DFT results

Formula; Symmetry; System; Method; Remark; Computed E_g [eV]; expt.
Sn2BiNbO6; R3; -; evGW@r²SCAN; -; 3.53; -
CsVS2O8; C2/m; -; HSE06; -; 2.79; -
Nb3ZrSi2Sn2; P-6m2; -; GGA-PBEsol; -; 0.00; -
AgZnCdTlS4; Aem2; -; r²SCAN; -; 0.68; -
C3H9ClGe; P21/m; at a pressure of 4 GPa; HSE06+D3; -; 7.07; -
Ti3IrPd2Ge2Si; Amm2; -; SCAN; -; 0.00; -
VNi3; P63/mmc; at the lattice parameters of VCu3; HISS; -; 0.00; -
Ag3ClI2; Imm2; -; evGW@r²SCAN; -; 2.99; -
Co2Fe5Pd; Imm2; -; PBEsol+DMFT; -; 0.00; -
Na3NiO2; P42/mnm; -; rSCAN; -; 0.90; -
HfZrGeO6; I4mm; -; MS-B86bl; doubtful: the gap is so narrow that the bands may be crossed or inverted; 0.10; -
FeIn3; P42/mnm; -; HSEsol; doubtful: a missing or small moment may come from starting with too little spin, or none; 0.51; -
lanthanum cobaltite (LaCoO3); Imma; -; SOGGA; -; 0.00; LaCoO3 (rhombohedral distorted perovskite, R-3c): band gap = 0.6 eV
FePd7; Fm-3m; +1.5% (110) biaxial strain; HSE06; -; 0.00; -
Mg5ZnS2Te4; P3m1; -; WC; -; 1.44; -
HfZrIr2Co2In2; P-4m2; -2.4% (001) biaxial strain; GGA-PBEsol; -; 0.00; -
Cu2SiSe3; Cc; -; rSCAN; -; 0.67; -
K2NiF4-type calcium orthogermanate; I4/mmm; +1% uniaxial strain parallel to [110]; LC-ωPBE; -; 10.60; -
Ba2PtNiO6; R-3; on the lattice of Sr2PtNiO6; r²SCAN; doubtful; 0.00; -
Sn3Se4Te2; P3m1; -; HSE06+D3(BJ); -; 0.00; -
W2MoVTe8; P3m1; (0001) plane strained biaxially by +1.5%, remaining dimensions unchanged; MS0; doubtful: so small a gap may close between the k-points; 0.04; -
AgInSn; F-43m; -; vdW-DF3-opt1; -; 0.00; -
HfMoSn2S8; C2/m; +1.6% (001) biaxial strain; r²SCAN; -; 0.00; -
K2HfHF5; Amm2; at a pressure of 8 GPa; HSE06; -; 6.91; -
Ir3CuAl4; I4/mmm; ordered, space group I4/mmm, 50% unlike pairs; HSEsol; -; 0.00; -
Mo2As2P; Imm2; Imm2 order with 10% unlike pairs; HISS; -; 0.00; -
Zr2S2SeTe; Cm; -; LDA; -; 0.00; -
brownmillerite Sr2In2O5; -; -; PBE0; -; 3.01; -
CO2; R-3c; -; rev-vdW-DF2; -; 6.43; -
SnZrTi2O8; P422; -; vdW-DF-C09; -; 1.14; -
ordered MnSn0.5Ge0.5; I4mm; +1% (001) biaxial strain; HISS; -; 0.00; -
platinum (Pt); R-3m; +2% (0001) biaxial strain; GGA-PBEsol; -; 0.00; unstrained Pt (Fm-3m): band gap = 0 eV (a metal, no gap)